Simulation summary

CuAlTe₂ (copper aluminum ditelluride) in P3m1 (+1% isotropic strain within the (0001) plane) was studied in PBEsol, where its a-axis lattice constant equals 4.278 Å, its c equals 6.925 Å, its density ρ equals 5.230 g/cm³, its mean NN distance equals 2.562 Å, its shortest Te–neighbor distance in the first coordination shell equals 2.534 Å and its maximum first-shell Te–neighbour separation r_max equals 2.737 Å. Experiment gives unstrained CuAlTe2 (chalcopyrite, I-42d) a density of 5.5 g/cm³. Within PBE, L12 TaCo₃ is found to have an a-axis lattice constant of 3.633 Å, a density ρ of 12.38 g/cm³ and a mean NN distance of 2.569 Å. Experimentally, it has a = 3.647 Å (α, fcc) and a density of 12.25 g/cm³ (α, Cu3Au type, X-ray density, metastable phase, X-ray diffraction). Within PBE, Li₁₆Nb₂N₈O in R3̄ is found to have an a-axis lattice constant of 5.976 Å, a c of 25.46 Å, a density ρ of 2.688 g/cm³, a mean NN distance of 2.011 Å, a shortest O–neighbor distance in the first coordination shell of 1.967 Å and a maximum first-shell O–neighbour separation r_max of 2.041 Å. In the lab, it shows a = 5.984 Å (single crystal, single-crystal diffraction). Within PBEsol, IrCo in R3̄m (-0.8% isotropic strain within the (112̄0) plane) is found to have an a-axis lattice constant of 2.622 Å, a c of 12.32 Å, a density ρ of 16.95 g/cm³, a mean NN distance of 2.548 Å, a shortest Co–neighbor distance in the first coordination shell of 2.548 Å and a maximum first-shell Co–neighbour separation r_max of 2.647 Å. Within PBE, NbW₂Mo in Pmmm (-0.5% isotropic strain within the (001) plane) is found to have an a-axis lattice constant of 3.186 Å, a length of lattice vector b of 4.493 Å, a c of 4.573 Å, a density ρ of 14.12 g/cm³, a mean NN distance of 2.754 Å and a shortest Nb–neighbor distance in the first coordination shell of 2.754 Å. ordered CoGe₁.₇₅Si₀.₂₅ in C2 (-0.75% uniaxial strain parallel to [100]) was studied in PBE, where its a-axis lattice constant equals 10.76 Å, its length of lattice vector b equals 5.651 Å, its c equals 5.650 Å, its density ρ equals 7.466 g/cm³, its mean NN distance equals 2.438 Å and its shortest Si–neighbor distance in the first coordination shell equals 2.413 Å. Within PBE, OsFe₃B₄ in Pm (+1% isotropic strain within the (001) plane) is found to have an a-axis lattice constant of 4.142 Å, a length of lattice vector b of 2.986 Å, a c of 5.608 Å, a density ρ of 9.602 g/cm³, a mean NN distance of 1.984 Å and a shortest Os–neighbor distance in the first coordination shell of 2.195 Å. Within PBEsol, Cu₁₀Hg₂Sb₄S₁₃ in I4̄2m (-2% isotropic strain within the (001) plane) is found to have an a-axis lattice constant of 10.08 Å, a c of 10.95 Å, a density ρ of 5.796 g/cm³, a mean NN distance of 2.287 Å, a shortest Cu–neighbor distance in the first coordination shell of 2.213 Å and a maximum first-shell Cu–neighbour separation r_max of 2.279 Å.